Formula, Space group, System, Functional, Remark, Conduction band minimum below the vacuum level [eV], experiment
Sb2SSe2, R3m, "sheet, 1 layer", HSE06+D3, doubtful, 5.02, -
CaBi2O4, C2/m, "(001) surface, 18.3 Å film", DFT-HSE06, -, 3.15, -
K2AgAuS2, C2/m, "(010) surface, 9.5 Å film", DFT-HSE06, -, 2.06, -
IrPTe, "Pca2_1, #29", "(010) surface, film thickness 12.1 Å", DFT-r2SCAN, -, 4.35, -
InB3N4, "P3m1, #156", "(11-20) surface, film thickness 4.1 Å", DFT-HSE06, -, 4.14, -
BiIn3Se6, "P2_1/m, #11", "(010) surface, film thickness 4.1 Å", HSE12, -, 3.85, -
KNaTl2O2, "Cm, #8", "(010) surface, film thickness 3.5 Å", WC, -, 0.91, -
In4PAs3, "Pmn2_1, #31", "(100) surface, film thickness 10.7 Å", DFT-HSE06, -, 3.94, -
Mn2As2O7, C2/m, "(110) surface, 15.7 Å film", r2SCAN+rVV10, not the ground state, 4.19, -
La2ZnTiO6, P21/c, "(010) surface, 5.6 Å film", DFT-HSE06, -, 1.61, -
thortveitite-type Ca2As2O7, "C2/m, #12", "(110) surface, film thickness 11.1 Å", DFT-HSE06, "doubtful: the cells may differ in a second way, such as a distortion that only some of them made, so their differences needn't come from the stated change", 2.09, -
MnGeCl4, "C2/m, #12", "ultrathin sheet, 2 monolayers", DFT-HSE06, -, 3.34, -
GdCuO3, "Pnma, #62", "(100) surface, film thickness 12.5 Å", DFT-r2SCAN, -, 5.51, -
Rb2CaSn2Se4, "C2/m, #12", "(010) surface, film thickness 6.2 Å", HSE12, doubtful: the cell's symmetry or starting geometry may have kept it from a lower structure, 2.52, -
Cs2NiPo2, "Immm, #71", "(010) surface, film thickness 8.4 Å", vdW-DF-C09, -, 2.42, -
Ni2Se3S, -, sheet, DFT-HSE06, -, 4.89, -
Sn2HfF8, -, "Pb substituting for Sn in a sheet, 1 in 8", DFT-PBEsol, doubtful, 1.78, -
NH4At, P-43m, "(110) surface, 6.2 Å film", HISS, -, 2.11, -
BeCu2I4, I-42m, "(101) surface, 5.3 Å film", SG4, -, 2.47, -
ScVO4, "P2/c, #13", "(010) surface, film thickness 5.2 Å", DFT-r2SCAN, -, 4.90, -
perovskite YGaO3, "Pnma, #62", "(100) surface, film thickness 11.1 Å", DFT-HSE06, -, 2.86, -
IrSbTe, P213, "(001) surface, 9.6 Å film", DFT (LDA), -, 4.82, -
Cu2ZnGeS2Se2, "Pmn2_1, #31", "(010) surface, film thickness 13.2 Å", DFT-PBEsol, -, 4.30, -
alpha-cristobalite SiO2, "P4_12_12, #92", "(001) surface, film thickness 5.3 Å", DFT-HSE06, -, 3.84, SiO2 (phase not stated): electron affinity = 0.9 eV
PbMn2Br6, -, ultrathin sheet, DFT-HSE06, -, 3.14, -
AlSe, P63mc, "sheet, 4 layers", rev-vdW-DF2, -, 4.24, -
PbTe2, Pa-3, "(001) surface, 7.6 Å film", HSEsol, -, 3.41, -
BaMgSi, Pnma, "(010) surface, 11.9 Å film", rMS-RPBEl, -, 2.49, -
FrOsF6, "R-3, #148", "(11-20) surface, film thickness 12.1 Å", DFT-PBEsol, -, 5.49, -
ZnTe, "Pmmn, #59", "(010) surface, film thickness 19.8 Å", DFT-PBEsol, -, 3.61, ZnTe (F-43m): electron affinity = 3.53 eV
Pb5STe4, "C2/m, #12", "(110) surface, film thickness 8.5 Å", DFT-HSE06, -, 3.51, -
SiGe, "P4_122, #91", "(001) surface, 6.9 Å film with H-terminated surfaces", HISS, -, 3.21, -